First-principles data

Q: What does r2SCAN give for a neutral Ni-on-Sn antisite (site 3 of 3) in Sr2PdNi3Sn4 (P-4m2) (30-atom cell)?
A: The mean radial shift ⟨Δr⟩ of the defect's first neighbours (negative if inward) is -0.272 Å and the maximum host-atom displacement is 0.386 Å.

Task: estimate the PET-MAD-S 1.6 (machine-learned potential) result for a (101)-oriented PdRhTi$_4$ surface (P4/mmm) (11.6 Å thick film).
Answer: surface energy σ 2.4 J/m^2

Task: estimate the PBEsol result for a (101)-oriented HfIr$_3$Sc$_2$ surface (P4/mmm) (11.9 Å thick film).
Answer: E$_{vac}$ − E$_F$ 3.7 eV

Q: What does PBEsol give for HKPd (Cmcm)?
A: The Debye temperature derived from elastic moduli is 188.2 K.

Q: What does SCAN+rVV10 give for a $\mathrm{Co_{Si}}$ center (site 3 of 5) in GeSi (Pmm2) (substitution level 1/16)?
A: The calculated HOMO-LUMO gap is 0.000 eV.

Task: estimate the r2SCAN+rVV10 result for Fe$_4$HfTa (F$\bar{4}$3m).
Answer: density of states N(E) averaged over approximately E$_F$ ± 0.4 eV 0.696 states/eV per atom, electron spin polarization in an energy window around E$_F$ -1.02 % and largest single-site spin moment (m$_{max}$) 2.329 Bohr magnetons

Task: estimate the MS-B86bl result for a (001)-oriented CaGeMg surface (Pnma) (16.6 Å thick film).
Answer: E$_{vac}$ − E$_{CBM}$ 2.2 eV

Task: estimate the HSE06 result for a $\mathrm{V_{In}}$ (q = 0) center in CuIn$_4$Ir (Fmmm) (24-atom host supercell).
Answer: density of states N(E) averaged over approximately E$_F$ ± 0.4 eV 0.354 states/eV per atom

Task: estimate the r2SCAN result for a $\mathrm{Zn_{In}}$ center in InNbO$_4$ (Pnc2) (substitution level 1/4).
Answer: lattice constant a 5.189 Å, length of lattice vector b 4.810 Å, c lattice constant 5.724 Å, average distance from the dopant site to its 6 nearest neighbors 2.092 Å and atomic volume change ΔΩ/Ω$_0$ -2.092 %

Q: What does r2SCAN+rVV10 give for a $\mathrm{Ni_{Li}}$ center (site 2 of 2) in CoLi$_2$S$_4$Sn (Pc) (substitution level 1/8)?
A: The substitutional energy is 2.3 eV.

Task: estimate the r2SCAN result for Cu2ZnGeSe3Te (Amm2).
Answer: volume 23 Å^3/atom

Q: What does r2SCAN give for a $\mathrm{F_{i}}$ (q = 0) center in BaLaNO (Pmc2$_1$) (32-site supercell, all Δμ = 0 relative to the elemental phases)?
A: The formation enthalpy is -4.5 eV.

Task: estimate the HSE06 result for B$_3$CGa$_4$Zr$_8$ (R$\bar{3}$m) (remark: doubtful: it includes the strain energy of another functional's geometry).
Answer: E$_{form}$ -0.6 eV per atom

Task: estimate the r2SCAN result for HfMoN$_6$Ti$_4$ (C2/m).
Answer: lattice constant a 10.09 Å, length of lattice vector b 3.031 Å, c lattice constant 8.647 Å, theoretical density 7.621 g/cc, ⟨d$_{NN}$⟩ 2.096 Å and β (conventional cell) 115.0 °

Task: estimate the AM05 result for Al$_2$CaMg$_2$N$_4$ (Cm) (remark: doubtful: it includes the strain energy of another functional's geometry).
Answer: E$_{form}$ -1.2 eV per atom

Task: estimate the SOGGA result for a $\mathrm{Ru_{Fe}}$ center in CoFe$_2$Ni$_2$Pt$_3$ (Pmmm) (substitution level 1/8).
Answer: density of states N(E) averaged over approximately E$_F$ ± 0.4 eV 0.914 states/eV per atom, electron spin polarization in an energy window around E$_F$ -37.95 %, total magnetization of the cell 39.98 Bohr magnetons and largest single-site spin moment (m$_{max}$) 3.085 Bohr magnetons

Q: What does HSE06 give for a (110)-oriented CdF$_6$MgRb$_2$ surface (Fm$\bar{3}$m) (9.0 Å thick film)?
A: The surface energy σ is 0.8 J/m^2.

Task: estimate the MACE-MPA-0 (machine-learned potential) result for a neutral Sb vacancy (site 1 of 3) in Ca2Rh3CuSb4 (P-4m2) (30-atom cell, from the pure elements).
Answer: formation enthalpy 1.4 eV

Q: What does PBEsol give for the (100) surface of Si4CGe3 (I-42m) (10.5 Å film)?
A: The surface energy σ is 1.4 J/m^2.

Q: What does TPSS give for AlCdInO$_4$ (Imma) (remark: doubtful: it includes the strain energy of another functional's geometry)?
A: The E$_{form}$ is -2.0 eV per atom.

Q: What does r2SCAN+SOC give for a $\mathrm{P_{Si}}$ center (site 2 of 9) in C$_2$GeSi$_9$ (Pmm2) (substitution level 1/36) (remark: doubtful: it includes the strain energy of another functional's geometry)?
A: The substitutional energy is -0.2 eV.

Q: What does HSE06 give for a neutral B vacancy (next to 4 P) in AlB3P3As (Pm) (32-atom cell, from the pure elements) (remark: doubtful: it includes the strain energy of another functional's geometry)?
A: The formation enthalpy is 3.1 eV.

Task: estimate the PBEsol result for TiNiSi-type CoGeMn.
Answer: volume 12 Å^3/atom

Task: estimate the r2SCAN result for a $\mathrm{Cu_{Se}}$ (q = 0) center (site 2 of 2) in Cu$_2$SSe$_3$SiZn (P1) (40-site supercell, all Δμ = 0 relative to the elemental phases).
Answer: formation enthalpy 3.4 eV

Task: estimate the PBEsol result for a $\mathrm{Sc_{Sn}}$ center in cubic perovskite BaO$_3$Sn (substitution level 1/8).
Answer: calculated largest spacing between adjacent energy levels near the Fermi level 1.806 eV and calculated HOMO-LUMO gap 0.000 eV
Experimentally, undoped BaO3Sn (cubic perovskite, Pm-3m) has a band gap of 2.95 eV (single crystal, optical transmission).

Q: What does PBEsol give for a $\mathrm{In_{As}}$ (q = 0) center (next to 4 In) in AlAs$_4$In$_4$Sb (I$\bar{4}$m2) (30-site supercell, all Δμ = 0 relative to the elemental phases)?
A: The formation enthalpy is 2.0 eV.

Task: estimate the LDA result for OsV (Pm$\bar{3}$m).
Answer: volume 13 Å^3/atom

Q: What does r2SCAN give for a (100)-oriented AlFe$_2$Pd$_8$ surface (C2/m) (13.2 Å thick film)?
A: The surface energy σ is 1.9 J/m^2.

Q: What does SevenNet-0 (machine-learned potential) give for Cu$_4$Ge$_2$HgMnTe$_8$ (Amm2)?
A: The G$_{Hill}$ is 11.38 GPa, the aggregate Young's modulus Y (VRH) is 31.72 GPa, the highest zone-center phonon frequency of the computed cell is 183.3 cm⁻¹, the alloy formation enthalpy from the I$\bar{4}$2m parent compounds Cu$_2$HgGeTe$_4$ and Cu$_2$MnGeTe$_4$ is 0.038 meV atom⁻¹, the Hill-averaged Poisson ratio is 0.394 and the speed of sound (longitudinal, polycrystalline) is 3.290 km s⁻¹.

Q: What does optB86b-vdW give for a (010)-oriented Hg$_2$MgTe$_3$ surface (Cc) (20.6 Å thick film)?
A: The calculated band gap is 0.6 eV.

Q: What does HSE06 give for BiInSe$_2$ (R3m)?
A: The lattice constant a is 4.184 Å, the c lattice constant is 23.85 Å, the theoretical density is 6.635 g/cc, the ⟨d$_{NN}$⟩ is 2.963 Å and the closest atom–atom distance is 2.883 Å.

Q: What does LDA give for a neutral Se vacancy (site 1 of 3) in Sc6ZnSe5 (C2/m) (36-atom cell)?
A: The density of states N(E) averaged over approximately E$_F$ ± 0.4 eV is 0.497 states/eV per atom.